Computed values

Ga3Al5Rh6 in #6 by GGA-PBEsol => density of states N(E) averaged over approximately E_F ± 0.4 eV 0.424 states/eV per atom
LaYGeN2O2 in P3m1 by LAK => volume 17.6 Å³/atom
ZrAl2SrO6 in #123 by GGA-PBEsol => electron band mass 0.59 m_e
Si7C in Pm, +3% biaxial strain in the (100) plane, other dimensions held by MACE-MPA-0 (machine-learned potential) => energy relative to the unstrained structure 16.24 meV per atom, direction-averaged in-plane stress σ_ip (positive for tension) 4.703 GPa
Ga2Al2N2PAs in #38, Amm2 atomic arrangement with 67% mixed pairs by DFT-LDA (remark: doubtful: it includes the strain energy of another functional's geometry) => E − E(Cm ordering) -3.034 meV per atom
PF3 in #173, at p = 4 GPa by PET-OMAD-S+D3(BJ) (machine-learned potential) => volume 13.1 Å³/atom
MgCaRb2Sb2 in #115, under uniaxial strain of +1% in the [001] direction, other dimensions fixed by GGA-PBEsol => electron band mass 0.16 m_e
Pd2PtFeMn2 in #99 by r²SCAN (remark: not the ground state) => density of states N(E) averaged over approximately E_F ± 0.2 eV 0.498 states/eV per atom, spin polarization near the Fermi level -53.58 %, highest spin moment of any atom 4.123 μB
Ta2Nb2VC5 in R3m, -0.75% biaxial strain in the (0001) plane by r²SCAN (remark: doubtful) => energy relative to the unstrained structure 2.323 meV per atom
Al2GaScN4 in #12 by PET-OMat-S (machine-learned potential) => volume 9.6 Å³/atom
Ge4SSe2Te in #6, +3% shear deformation between [010] and [100] by TASK => computed bandgap 0.84 eV
GeBiSbTe4, free-standing 2D crystal, strained +1.2% along both in-plane axes by GGA-PBEsol (remark: doubtful) => ionization potential (IP) 5.23 eV
IrBaK2O4 in #119, biaxial ε_∥ = +2%, (001) plane by DFT-LDA => highest spin moment of any atom 1.510 μB
A15 V3Pt in Pm-3n by GGA-PBEsol => volume 13.5 Å³/atom; vs experiment: volume 13.89 Å³/atom (diffraction)
CuFe6Ni7 in P4/mmm, at 1.5 GPa by r²SCAN => lattice constant a 2.511 Å, lattice constant c 24.56 Å, mass per unit volume 8.681 g/cc, avg. NN distance r_NN 2.494 Å, average distance from the Cu site to its 12 nearest neighbors 2.499 Å
Hf5Cr2N3 in R-3m by r²SCAN => mass per unit volume 11.74 g/cc, avg. NN distance r_NN 2.379 Å, lattice constant a 3.167 Å, lattice constant c 50.74 Å, average distance from the Cr site to its 12 nearest neighbors 3.026 Å
Zr3Fe2Cu in P4/mmm by DFT-LDA => density of states N(E) averaged over approximately E_F ± 0.2 eV 0.782 states/eV per atom
MgTa4C2As in #187 by PET-OMat-S (machine-learned potential) => lowest optical phonon frequency at Γ (imaginary shown as negative) 60.82 cm-1
MnTi2Se3S3 in #8 by r2SCAN+rVV10 => density of states N(E) averaged over approximately E_F ± 0.2 eV 0.166 states/eV per atom, spin polarization near the Fermi level 60.45 %, highest spin moment of any atom 3.271 μB
monoclinic ZrO2 in P21/c by MN15 => computed minimum direct energy gap 7.105 eV; vs experiment: smallest direct gap 5.3 eV (monoclinic, electron energy loss spectroscopy)
Ta3Ru4Cu in Pmmm, -2% uniaxial strain along [001] by GGA-PBEsol => volume 14.7 Å³/atom
CuIr2Zr3 in #65, -3% uniaxial strain parallel to [001] by r²SCAN => maximum distance from Cu to its first-shell neighbors 2.833 Å, mean lateral strain ε_lat 1.323 %
Al3CuNi4 in #123 by PET-OMat-S (machine-learned potential) (remark: without LO-TO splitting) => top zone-centre optical mode 370 cm-1
Hg3Lu2Y in #123 by SevenNet-l3i5 (machine-learned potential) => C44 19.28 GPa, ν_H 0.405, polycrystalline P-wave velocity 2.767 km s⁻¹, aggregate shear-wave velocity V_S 1.108 km s⁻¹, elastic Debye temperature θ_D 127.8 K